DFT results

tetradymite-type Sb2SeTe2 in R-3m, sheet, 2 layers
functional: r2SCAN+D4
electron affinity: 4.25 eV

alpha-PbO2-type GeO2 in Pbcn, (001) surface, 9.7 Å film
functional: PBE
electron affinity: 5.29 eV

trigonal Ge$_{2}$SbScSe$_{5}$ in P3m1, 2D form, layer count 1
functional: LDA
remark: doubtful
electron affinity: 5.67 eV

trigonal AlHSnSr (11$\bar{2}$0) surface in P3m1, 8.9 Å slab
functional: r2SCAN
electron affinity: 3.45 eV

1T-platinum diselenide, 2D form, 2-layer
functional: rev-vdW-DF2
electron affinity: 4.83 eV

rhombohedral Ge$_{2}$SiSn (11$\bar{2}$0) surface in R3m, 4.1-Å-thick slab passivated with hydrogen
functional: PBE+D3
electron affinity: 3.08 eV

rhombohedral GaInTe$_{2}$ (11$\bar{2}$0) surface in R$\bar{3}$m, 4.3 Å slab
functional: r2SCAN
electron affinity: 4.72 eV

2H-CuInO2 in P63/mmc, (11-20) surface, 5.0 Å film
functional: PBEsol
electron affinity: 4.35 eV

tetragonal Ge$_{3}$Si (100) surface in P$\bar{4}$m2, 13.9-Å-thick slab passivated with hydrogen
functional: LDA
electron affinity: 3.58 eV

orthorhombic GeO$_{4}$Ti (100) surface in Pmn2$_{1}$, 7.3 Å slab
functional: LDA+U
electron affinity: 4.34 eV

aluminum oxide, (0001)-cut slab, ~9 Å thick, outermost Al replaced by Sc
functional: PBEsol
electron affinity: 1.04 eV

2H-tungsten disulfide, 2D form, 2-layer
functional: r2SCAN+rVV10
electron affinity: 3.99 eV
experiment: WS2 (R3m): electron affinity 3.62 eV (film, 1 layer, inverse photoemission with UPS)

InSbSe3 in R3m, sheet, 1 layer
functional: PBEsol+D3(BJ)
remark: doubtful
electron affinity: 5.03 eV

nickel dioxide, neutral vacancy on the Ni sublattice in a sheet, supercell of 36 atoms at an in-plane biaxial strain of -1.5%
functional: PBEsol+U
electron affinity: 8.09 eV

wurtzite lithium chloride (11$\bar{2}$0) surface, 9.8 Å slab
functional: PBE+D3(BJ)
electron affinity: 1.70 eV

GaIn$_{2}$Se$_{3}$, 2D form
functional: PBE
electron affinity: 4.18 eV

rock-salt lead selenide (110) surface, 17.4 Å slab
functional: PBE
electron affinity: 3.82 eV
experiment: PbSe (Fm-3m): electron affinity 4.2 eV

Pb3SeTe2 in P-3m1, (10-10) surface, 15.8 Å film
functional: LDA
electron affinity: 4.29 eV

Zn2PI, sheet
functional: PBEsol
remark: doubtful
electron affinity: 2.76 eV

antifluorite potassium telluride (111) surface, 14.3 Å slab
functional: PBE
electron affinity: 1.45 eV

1T-tin diselenide, 2D form, 3-layer
functional: HSE06@PBE
electron affinity: 5.14 eV
experiment: SnSe2 (P-3m1): electron affinity 5.18 eV (n-type)

(010)-oriented monoclinic SSeTe2Zn4 surface in Cm, 4.2 Å thick film
functional: PBE
electron affinity: 3.18 eV

Y2O2Se in P-3m1, (11-20) surface, 7.7 Å film
functional: PBE
electron affinity: 2.27 eV

ZrTiO4 in Pmn21, (100) surface, 3.9 Å film
functional: PBEsol
electron affinity: 3.40 eV

orthorhombic Cr3AlO4Cl4 in Amm2, #38, sheet, 2L
functional: r2SCAN
remark: doubtful
electron affinity: 4.74 eV

CuPt-type As$_{2}$GaIn (11$\bar{2}$0) surface, 4.2 Å slab
functional: PBEsol
electron affinity: 3.74 eV

rhombohedral B$_{2}$NP (11$\bar{2}$0) surface in R3m, 8.7 Å slab
functional: HSE06
electron affinity: 4.16 eV

cotunnite-type strontium hydride (001) surface in Pnma, 14.4 Å slab
functional: RPBE
electron affinity: 1.24 eV

monoclinic S$_{3}$Sb$_{4}$Te$_{3}$ in Cm, 2D form, layer count 1
functional: r2SCAN+D3(BJ)-ATM
remark: doubtful
electron affinity: 4.83 eV

cubic lithium antimonide (110) surface, 18.5 Å slab
functional: PBE
electron affinity: 3.00 eV
experiment: Li3Sb (hexagonal, P63/mmc): electron affinity 2.9 eV (n-type)

beta-tellurium trioxide (11$\bar{2}$0) surface, 5.1 Å slab
functional: PBE+D4
electron affinity: 7.95 eV

BiInS$_{3}$, 2D form
functional: HSE06@PBE
remark: doubtful
electron affinity: 4.51 eV